At the WC level, the (11-20) surface of Sn4GeSeTe4 (R3m) (4.3 Å film) shows a conduction band minimum below the vacuum level of 3.74 eV.
At the RPBE level, a neutral tin vacancy (site 2 of 2) in ordered Ge$_{0.75}$Sn$_{0.25}$ (#156) (32-atom cell, Ge-rich) (remark: doubtful: it includes the strain energy of another functional's geometry) shows a defect formation enthalpy ΔH$_{f}$ of -0.01 eV.
At the DFT-PBEsol level, a sulfur substitutional on carbon in TiTaC$_{2}$ (#166) (12.5% S) shows a density of states within about 0.4 eV of the Fermi energy of 0.294 states/eV per atom.
At the PBEsol+D3 level, CuPt-ordered Ga2PAs (R3m) shows a volume of 21.4 Å³/atom.
At the DFT-r2SCAN level, WP (P-6m2) shows a density of states within about 0.4 eV of the Fermi energy of 0.357 states/eV per atom.
According to DFT-PBEsol, a neutral nitrogen vacancy in Nb$_{5}$CN$_{4}$ (#87) (30-atom cell) has an average outward displacement of the defect's nearest neighbors of -0.101 Å and a maximum host-atom displacement Δr$_{max}$ of 0.178 Å.
According to HSE06@PBE, the (100) face of IrSbTe (#29) (6.4 Å film) has a calculated E$_{gap}$ of 0.79 eV.
Experimentally, Cu3TaS4 (P-43m) has a refractive index of 2.19 (film, at 852 nm, optical interference fringes). According to DFT-PBEsol, sulvanite-type Cu$_{3}$TaS$_{4}$ (#215) has an average ε$_{∞}$ of 6.394, a directionally averaged long-wavelength refractive index of 2.529 and a n$_{e}$ − n$_{o}$ of 0.000.
According to DFT-PBEsol, the (001) face of CoPdSi$_{2}$ (#4) (4.6 Å film) has a surface energy σ of 1.20 J m-2.
According to DFT (LDA), orthorhombic GeSe (remark: doubtful) has a harmonic mean of the directional hole effective masses of 0.319 m0.
At the DFT-PBE level, ZrSiC$_{2}$ (#186) shows a harmonic mean of the directional hole effective masses of 0.685 m0.
According to DFT-PBE, the (11$\bar{2}$0) face of ordered InP$_{0.5}$Sb$_{0.5}$ (#166) (8.0 Å film) has a surface energy σ of 0.45 J m-2.
At the optB88-vdW level, the (110) face of ordered W$_{0.5}$Mo$_{0.5}$Si$_{2}$ (#123) (6.8 Å film) (remark: doubtful: it includes the strain energy of another functional's geometry) shows a surface energy σ of 2.30 J m-2.
At the DFT-PBEsol level, the (11$\bar{2}$0) face of ordered In$_{0.5}$Al$_{0.5}$N (#156) (10.0 Å film) (remark: doubtful: it includes the strain energy of another functional's geometry) shows a surface energy σ of 1.45 J m-2.
According to DFT (LDA), a neutral Al vacancy in In2AlAs2Sb (Imm2) (30-atom cell) (remark: doubtful: the moment doesn't fit the electron count, so bands are partly filled on this k-mesh) has a calculated energy of the lowest unoccupied state relative to the highest occupied state of 0.000 eV.
At the DFT-PBE level, a neutral nitrogen vacancy (next to 6 Ti) in HfTi$_{2}$N$_{3}$ (#164) (24-atom cell, from the pure elements) (remark: doubtful: it includes the strain energy of another functional's geometry) shows a defect formation enthalpy ΔH$_{f}$ of 3.21 eV.
According to DFT-PBEsol, a nanosheet of MoW$_{2}$Te$_{6}$ (remark: doubtful: the cell and its end members may not have kept one structure) has an alloy formation energy referenced to the corresponding MoTe$_{2}$ and WTe$_{2}$ sheets of -0.967 meV per atom.
According to DFT (LDA), a sheet of Janus SnSSe (P3m1) (4 layers) has an energy of cleavage of 0.20 J m-2.
According to DFT-r2SCAN, a phosphorus substitutional on selenium in ordered Mg$_{0.5}$Zn$_{0.5}$Se (#166) (1 in 26) has a calculated largest energy gap near the Fermi level of 0.847 eV and a calculated energy of the lowest unoccupied state relative to the highest occupied state of 0.000 eV.
At the DFT-PBE level, the (110) face of PdNiAg$_{2}$ (#47) (4.6 Å film) shows a mean nearest-neighbour distance of 2.631 Å, a slab thickness d between the centres of the outermost atoms of 2.460 Å and a separation of the closest pair of atoms of 2.357 Å.
According to DFT-r2SCAN, the (11$\bar{2}$0) face of ordered K$_{0.5}$Na$_{0.5}$I (#166) (7.1 Å film) has a calculated smallest valence-to-conduction band gap at the same k-point of 3.947 eV.
At the DFT-r2SCAN level, the (010) face of MnFeP$_{2}$ (#31) (15.5 Å film) shows a net magnetization of 0.73 μB per atom.
According to DFT-PBEsol, a neutral silicon vacancy in LiSi$_{2}$N$_{3}$ (#36) (36-atom cell) has a M$_{tot}$ per cell of 4 μB and a largest on-site spin moment of 0.899 μB.
At the DFT-PBE level, the (010) surface of InAlSb2 (Cm) (11.5 Å film) shows an E$_{vac}$ − E$_{F}$ of 4.28 eV.
At the DFT (LDA) level, a selenium substitutional on nitrogen in theta-TaN (#187) (1 in 18) shows a density of states within about 0.4 eV of the Fermi energy of 0.083 states/eV per atom.
According to SevenNet-l3i5 (machine-learned potential), the (111) surface of cubic Ag2O (Pn-3m) (5.6 Å film) has a surface energy σ of 0.44 J m-2.
According to DFT-PBE, TiS$_{2}$ (#164) has a density of states within about 0.4 eV of the Fermi energy of 0.213 states/eV per atom.
According to DFT-PBEsol, a neutral carbon vacancy (site 1 of 4) in TiSi$_{3}$C$_{4}$ (#160) (32-atom cell) (remark: doubtful: the moment doesn't fit the electron count, so bands are partly filled on this k-mesh) has a M$_{tot}$ per cell of 0.622 μB and a largest on-site spin moment of 0.098 μB.
Measurements on TiO2 (Pbca) find a band gap of 3.0 eV (brookite). According to PBEsol+U, brookite TiO2 (Pbca) has a calculated E$_{gap}$ of 2.56 eV.
At the DFT-PBE level, a (001)-oriented slab of RhCo (about 8 Å thick ({10-11} on the underlying hexagonal axes), with Pt for the outermost Co) shows an E$_{vac}$ − E$_{F}$ of 5.19 eV.
When Os (P63/mmc) is measured, a = 2.734, c = 4.32 Å (powder X-ray diffraction) and the density is 22.61 g/cm³ (cph, 293 K). At the DFT-PBEsol level, Os (#194) shows a unit-cell parameter a of 2.728 Å, a lattice constant c of 4.314 Å, a theoretical density of 22.72 g/cm^3, a mean nearest-neighbour distance of 2.671 Å and a separation of the closest pair of atoms of 2.671 Å.
At the SevenNet-0 (machine-learned potential) level, a neutral antimony vacancy (site 1 of 2) in ordered InP$_{0.4}$As$_{0.2}$Sb$_{0.4}$ (#8) (30-atom cell, from the pure elements) shows a defect formation enthalpy ΔH$_{f}$ of 1.10 eV.